compound & space group & system & lab value & theory & remark & highest phonon wavenumber at q = 0 (without LO–TO splitting) [cm^-1] \\
\hline
hexagonal LaCl$_3$ & P6$_3$/m, No. 176 & at the lattice parameters of LaBr$_3$ & - & PET-MAD-S 1.6 (machine-learned potential) & without LO-TO splitting & 241 \\
B2 TiRu & Pm-3m & - & - & PBE & without LO-TO splitting & 220 \\
wurtzite InN & P6$_3$mc, No. 186 & biaxial ε$_∥$ = +1.2%, (0001) plane & InN (F-43m): highest zone-centre phonon = 457 cm⁻¹ (film, Raman scattering) & PBE & without LO-TO splitting & 528 \\
cubic Tl$_2$OsBr$_6$ & Fm$\bar{3}$m, No. 225 & at the lattice parameters of K$_2$OsBr$_6$ & - & PBEsol & without LO-TO splitting & 226 \\